First-principles data

Task: estimate the PET-OMAD-S (machine-learned potential) result for LiCu3SSe (P3m1).
Answer: cell volume per atom 19.7 Å³ per atom

Task: estimate the GGA-PBEsol result for cubic perovskite cesium calcium bromide (Pm-3m) (-0.5% [001] uniaxial strain).
Answer: cell volume per atom 35.9 Å³ per atom

Q: What does HSE give for HfSn2C3 (P3m1)?
A: The cell volume per atom is 15.9 Å³ per atom.

Q: What does optB86b-vdW give for Ir4Cu3 (R3) (at 20 GPa)?
A: The cell volume per atom is 12.5 Å³ per atom.

Q: What does DFT-LDA give for NbIrCuAl (F-43m)?
A: The cell volume per atom is 14.1 Å³ per atom.

Q: What does PET-MAD-S 1.6 (machine-learned potential) give for NiSi (Pmmn)?
A: The cell volume per atom is 11.3 Å³ per atom.
When NiSi (Pnma) is measured, the volume is 12.10 Å³/atom (diffraction).

Task: estimate the HSE12 result for HfRh2Cu (P4/mmm).
Answer: cell volume per atom 14.6 Å³ per atom

Q: What does OFR2 give for Na2YBiO4 (P2/m) (at 7.5 GPa)?
A: The cell volume per atom is 13.1 Å³ per atom.